Y2BiO2 in I4/mmm / LDA / volume: 19 Å³ per atom
Ca2VO3 in P-3m1 / HSE06 (remark: not the ground state) / volume: 12 Å³ per atom
Cs2PdBiSb in Amm2, 1/1 superlattice / SevenNet-0+D3(BJ) (machine-learned potential) / volume: 37 Å³ per atom
Cd3Zn3S2Te4 in Pm / r2SCAN / volume: 28 Å³ per atom
CsGeClBr2 in P4mm / MACE-MPA-0 (machine-learned potential) / volume: 36 Å³ per atom
Co2PtNi3 in P3m1 / PBEsol / volume: 11 Å³ per atom
SnTe2 in P-3m1 / rev-vdW-DF2 / volume: 31 Å³ per atom
YNi2SiGe in Pma2, 2/2 superlattice / HSE12s / volume: 15 Å³ per atom
Zn4SSe3 in I-42m / HSE06 / volume: 22 Å³ per atom
Cu4Sn2BiSb in P-6m2, 2 + 2 superlattice / PET-MAD-S 1.6 (machine-learned potential) / volume: 20 Å³ per atom
Sr2La2CoRh in C2/m, 2/2 superlattice / BEEF-vdW / volume: 33 Å³ per atom
TiNb in P-6m2, 3 + 3 superlattice / r²SCAN+rVV10 / volume: 18 Å³ per atom
YCu3AsP in P3m1, 1/1 superlattice / SCAN+rVV10 / volume: 15 Å³ per atom
Cd2TaN3 in Cmc2_1 / PET-OMAD-S (machine-learned potential) / volume: 15 Å³ per atom
Hf3Sn in Pm-3n / r2SCAN / volume: 22 Å³ per atom
SnPbTe2 in P-3m1, 3 + 3 superlattice / PET-MAD-S 1.6 (machine-learned potential) / volume: 34 Å³ per atom
3R-MoS2 in R3m / HSE06+D3(BJ) / volume: 17 Å³ per atom [lab value: volume = 17.68 Å³/atom (diffraction)]
Cu3Ni3Li2 in R-3m, 1/1 superlattice / SCAN+rVV10 / volume: 11 Å³ per atom
MgAlGaSe4 in P222, 1/1 superlattice / r2SCAN / volume: 25 Å³ per atom
MoWFe2Pt4 in P4/mmm, 2/2 superlattice / LDA / volume: 14 Å³ per atom
CsHTe in P2_1/m / PBEsol / volume: 37 Å³ per atom
TaZn3 in P-6m2 / HSE06 / volume: 16 Å³ per atom
V2FeRu in P4/mmm, 1 + 1 superlattice / PBEsol / volume: 12 Å³ per atom
La2Au2AlInGa4 in Pmm2, 1/1 superlattice / MACE-MPA-0 (machine-learned potential) / volume: 22 Å³ per atom
Ti4Cu3Ni3 in Cmme, 2 + 2 superlattice / HSE06 / volume: 13 Å³ per atom
CuScS2 in I-42d / r2SCAN / volume: 21 Å³ per atom [lab value: CuScS2 (P3m1): volume = 18.40 Å³/atom (diffraction)]
La4Zn2Al in R-3m / HSE06 / volume: 30 Å³ per atom
Ag4InBi in F-43m / r²SCAN+D3(BJ)-ATM / volume: 21 Å³ per atom
TaTi in Pm-3m, 1/1 superlattice / PBEsol / volume: 17 Å³ per atom
Y2SeSF2 in P2/c, 2 + 2 superlattice / PET-MAD-S 1.6 (machine-learned potential) / volume: 20 Å³ per atom
AlGaTe3 in Imm2, 1 + 1 superlattice / r2SCAN / volume: 36 Å³ per atom
Y2MnRh2 in Immm / r2SCAN / volume: 20 Å³ per atom